PBEsol run on cubic LaCeMg2 (Fm-3m) (remark: doubtful) finished: electronic DOS in a window of about ±0.2 eV centered on the Fermi energy = 2.603 states/eV per atom, spin polarisation near the Fermi level = 58.41 %
PBE run on hexagonal InBi (indium bismuthide) (P6_3/mmc) finished: theoretical density = 8.435 g/cm³, average nearest-neighbor distance ⟨dNN⟩ = 3.178 Å, unit-cell parameter a = 4.333 Å, lattice constant c = 7.841 Å, minimum Bi–neighbor distance d_min = 3.178 Å
PBE run on RuCoP3 (P-4c2) finished: formation energy per atom = -0.10 eV atom⁻¹
PBEsol run on Nb3Ir (Pm-3n) finished: formation energy per atom = -0.42 eV atom⁻¹
vdW-DF-cx run on trigonal Sn3Si3C4Ge2 (P3m1), +1% uniaxial strain along [1-100] finished: calculated energy band gap = 0.00 eV
PBEsol run on monoclinic SnGe3Te4 (C2/m), -1.6% uniaxial strain along [001] finished: volume = 26.7 Å³ per atom
PBEsol run on trigonal V2Nb4C3N3 (P3m1), +1% biaxial strain in the (11-20) plane finished: calculated energy band gap = 0.00 eV
r2SCAN run on trigonal VInC2 (P3m1), -2% uniaxial strain along [0001] (remark: doubtful) finished: electronic DOS in a window of about ±0.2 eV centered on the Fermi energy = 0.260 states/eV per atom
GW (G0W0@PBE) run on rhombohedral ScAlO3 (scandium aluminate) (R-3) finished: calculated lowest direct band-gap energy E_dir = 7.281 eV
PBEsol run on monoclinic BeLiN (P2_1/c) finished: static relative permittivity = 9.4
HSE06@PBE run on CdZn4O5 (Cm) finished: calculated energy band gap = 1.99 eV
PBE0 run on AlCl3 (C2/m) finished: calculated energy band gap = 7.34 eV
SevenNet-0 (machine-learned potential) run on rhombohedral LaAlO3 (R-3c) finished: volume = 11.1 Å³ per atom [experiment: volume 11.05 Å³/atom (diffraction)]
LDA run on monoclinic GaInY6N8 (C2/m), -0.8% uniaxial strain along [010] finished: mh* (harmonic average over directions) = 0.571 m₀, strain energy Es = 0.682 meV per atom, σ_uniaxial (tensile > 0) = -2.018 GPa
PBEsol run on tetragonal Ti2CaBaO6 (P4/mmm), +3% biaxial strain in the (001) plane finished: unit-cell parameter a = 4.035 Å, lattice constant c = 7.686 Å, theoretical density = 4.897 g/cm³, average nearest-neighbor distance ⟨dNN⟩ = 2.122 Å, minimum first-shell distance around Ba = 2.853 Å, longest Ba–neighbour distance in the first coordination sphere = 2.860 Å
PBEsol run on BaSrBi6 (P4/mmm), -2% uniaxial strain along [100] (remark: doubtful) finished: electronic DOS in a window of about ±0.2 eV centered on the Fermi energy = 0.532 states/eV per atom, strain energy Es = 0.846 meV per atom
LDA run on tetragonal Hg3Pb2Te5 (I-4m2) finished: volume = 37.7 Å³ per atom
PBE run on hexagonal Al9Co2Eu (P6/mmm), at 5 GPa finished: maximum local spin moment = 6.578 Bohr magnetons
r²SCAN+rVV10 run on trigonal Pd4SnTe5Se5 (P3m1), -2.25% uniaxial strain along [1-100] finished: electronic DOS in a window of about ±0.4 eV centered on the Fermi energy = 0.454 states/eV per atom, strain energy Es = 2.367 meV per atom, σ_uniaxial (tensile > 0) = -1.313 GPa
rigid-ion Morse (force field) run on monoclinic ZrO2 (zirconia) (C2/m) finished: energy difference ΔE with respect to the Pnma phase = -332.0 meV per atom
PBEsol run on tetragonal Al4PSb3 (P-4m2), +4.5% shear strain between [001] and [110] finished: lowest ω_opt(Γ) (< 0 if imaginary) = 53.92 cm⁻¹
LAK run on monoclinic PbGe5 (C2/m), -1.5% uniaxial strain along [100] finished: electronic DOS in a window of about ±0.4 eV centered on the Fermi energy = 0.153 states/eV per atom
rVV10 run on AlB3N4 (C2/m), at 6 GPa finished: calculated lowest direct band-gap energy E_dir = 2.232 eV
SevenNet-0 (machine-learned potential) run on K2BiNbO6 (P4/mmm) finished: formation energy per atom = -1.78 eV atom⁻¹
PBE0@PBE run on SnWO5 (I4mm) finished: calculated lowest direct band-gap energy E_dir = 4.914 eV
PBE run on tetragonal CoFe3Nd2Si4 (P-4m2) finished: formation energy per atom = -0.67 eV atom⁻¹
HSEsol run on cubic LaFeO3 (Pm-3m) finished: maximum local spin moment = 4.249 Bohr magnetons [experiment: LaFeO3 (Pnma): ordered moment 4.6 μB (for Fe)]
PBEsol run on monoclinic MoW2Ta2N5 (C2) finished: minimum first-shell distance around N = 2.170 Å, longest N–neighbour distance in the first coordination sphere = 2.220 Å
PBE+D3 run on cubic GaAl3P4 (P-43m) finished: calculated energy band gap = 1.62 eV
PET-OMAD-S (machine-learned potential) run on tetragonal SnSi7Ge8 (P-4m2) finished: elastic stiffness constant C44 = 49.12 GPa, Hill-averaged Poisson ratio = 0.261, calculated Vickers hardness (empirical relation) = 6.164 GPa, longitudinal wave velocity of the polycrystalline aggregate = 5.464 km/s, isotropic aggregate VS = 3.109 km/s, Debye temperature (elastic) = 367.0 K
LDA run on TaTi3Si4 (Pmmm), +0.8% biaxial strain in the (001) plane finished: electronic DOS in a window of about ±0.2 eV centered on the Fermi energy = 0.598 states/eV per atom, strain energy Es = 0.924 meV per atom, average in-plane stress (tensile positive) = 1.262 GPa
PBEsol run on monoclinic In2GeSiO7 (Cm), +1.6% biaxial strain in the (001) plane finished: strain energy Es = 2.882 meV per atom, average in-plane stress (tensile positive) = 2.542 GPa